{"formula": "monoclinic BaSr4N2O2", "sg": "C2/m, No. 12", "xc": "PBEsol", "calculated energy gap [eV]": 0.6}
{"formula": "rhombohedral CaMgTe2", "sg": "R-3m, No. 166", "case": "-3.6% equibiaxial strain in (0001)", "xc": "ωB97X", "calculated energy gap [eV]": 6.4}
{"formula": "Cs2SrMnI4Br2", "sg": "I4/mmm", "xc": "HSEsol", "calculated energy gap [eV]": 4.1}
{"formula": "HfPtSe2Te2", "sg": "C2/m", "xc": "HSE06", "calculated energy gap [eV]": 0.0}
{"formula": "Ag2CdSiSSe3", "sg": "Cm", "case": "+1% biaxial strain in the (001) plane", "xc": "HSE12", "calculated energy gap [eV]": 1.8}
{"formula": "tetragonal TiNi2Al3", "sg": "P4/mmm, No. 123", "xc": "OFR2", "calculated energy gap [eV]": 0.0}
{"formula": "tetragonal LiYS2", "sg": "I41/amd, No. 141", "case": "+1.6% equibiaxial strain in (001)", "xc": "HSE06", "calculated energy gap [eV]": 2.9}
{"formula": "Ga3BN2P2", "sg": "P-4m2", "xc": "sX-LDA", "calculated energy gap [eV]": 0.6}
{"formula": "brownmillerite Sr2In2O5", "sg": "Ima2", "case": "+1.6% uniaxial strain along [100]", "xc": "r²SCAN", "calculated energy gap [eV]": 1.4}
{"formula": "monoclinic In2S2Te", "sg": "Cc, No. 9", "xc": "SCAN+rVV10", "calculated energy gap [eV]": 1.5}
{"formula": "trigonal TiNb2Mo2N5", "sg": "P3m1, No. 156", "xc": "LDA (VWN)", "calculated energy gap [eV]": 0.0}
{"formula": "orthorhombic MgZn2SSe2", "sg": "Imm2, No. 44", "xc": "HSE06", "calculated energy gap [eV]": 2.9}
{"formula": "rhombohedral GaAl6N3As4", "sg": "R3m, No. 160", "xc": "HLE17", "calculated energy gap [eV]": 0.0}
{"formula": "hexagonal SrCaAs2", "sg": "P-6m2, No. 187", "xc": "SCAN", "remark": "doubtful: the gap is so narrow that the bands may be crossed or inverted", "calculated energy gap [eV]": 0.1}
{"formula": "monoclinic Ga3AlNSb3", "sg": "Cm, No. 8", "xc": "HSE06", "calculated energy gap [eV]": 0.0}
{"formula": "tetragonal Y2TiRh3", "sg": "P4/mmm, No. 123", "case": "using the Sc2TiRh3 cell parameters", "xc": "r²SCAN", "calculated energy gap [eV]": 0.0}
{"formula": "monoclinic In3AlP4", "sg": "Pm, No. 6", "xc": "HSE06", "calculated energy gap [eV]": 2.0, "lab value": "In3AlP4 (alloy, P63mc): band gap = 2.05 eV (nanostructure, 300 K, cathodoluminescence)"}
{"formula": "tetragonal Ir3Ru", "sg": "P4/mmm, No. 123", "xc": "PBEsol", "calculated energy gap [eV]": 0.0}
{"formula": "orthorhombic LaHfNi2", "sg": "Amm2, No. 38", "xc": "HSE06", "calculated energy gap [eV]": 0.0}
{"formula": "MgZr3", "sg": "Fmmm", "xc": "HSE06", "calculated energy gap [eV]": 0.0}
{"formula": "tetragonal SnSiO4", "sg": "I-4, No. 82", "xc": "HSE06", "calculated energy gap [eV]": 5.2}
{"formula": "wurtzite zinc selenide", "sg": "P63mc, No. 186", "case": "+2% (11-20) biaxial strain, out-of-plane dimension fixed", "xc": "HSE06", "calculated energy gap [eV]": 2.2, "lab value": "unstrained ZnSe (wurtzite, P63mc): band gap = 2.83 eV"}
{"formula": "CaTl2I4", "sg": "C2/m", "case": "-3.6% uniaxial strain along [010], other dimensions held", "xc": "evGW0@PBEsol", "calculated energy gap [eV]": 3.6}
{"formula": "monoclinic InGaAlSbP4", "sg": "Pm, No. 6", "xc": "PBEsol", "calculated energy gap [eV]": 0.0}
{"formula": "trigonal MgHg2SSe2", "sg": "P3m1, No. 156", "xc": "TASK", "calculated energy gap [eV]": 0.0}
{"formula": "orthorhombic Ga4AsP3", "sg": "Amm2, No. 38", "xc": "HSE06", "calculated energy gap [eV]": 1.6, "lab value": "GaP0.75As0.25 (alloy, F-43m): band gap = 2.12 eV (300 K, indirect, single-crystal epitaxial film, optical measurement)"}
{"formula": "orthorhombic Li3BrI2", "sg": "Imm2, No. 44", "xc": "GW (G₀W₀@PBEsol)", "calculated energy gap [eV]": 6.2}
{"formula": "L12 ZrAl3", "sg": "Pm-3m", "case": "on the lattice of ZrPt3", "xc": "r²SCAN", "calculated energy gap [eV]": 0.0, "lab value": "unstrained ZrAl3 (tetragonal, I4/mmm): band gap = 0 eV (a metal, no gap)"}
{"formula": "tetragonal Sr2Ag2SeTeF2", "sg": "P4mm, No. 99", "xc": "PBEsol", "calculated energy gap [eV]": 1.0}
{"formula": "rhombohedral Mg3ZnO4", "sg": "R-3m, No. 166", "xc": "AM05", "calculated energy gap [eV]": 3.3}
{"formula": "rhombohedral iron(III) fluoride", "xc": "HISS", "remark": "not the ground state", "calculated energy gap [eV]": 5.0}
{"formula": "tetragonal AuAgBi4", "sg": "P4/mmm, No. 123", "xc": "PBEsol", "calculated energy gap [eV]": 0.0}